GGA-PBE predicts that Bi2O(SO4)2 (space group C2) (non-spin-polarized) has an average volume per atom of 16.2 Å³/atom. Measurements on Bi2O(SO4)2 (P-1) find a volume of 13.49 Å³/atom (diffraction).
r2SCAN+rVV10 predicts that Sb4Te3Se3 (space group R3m) has a mass per unit volume of 6.12 g/cm³, an energy relative to competing phases of 5 meV atom⁻¹ and a cohesive energy Ec of 2.89 eV atom⁻¹.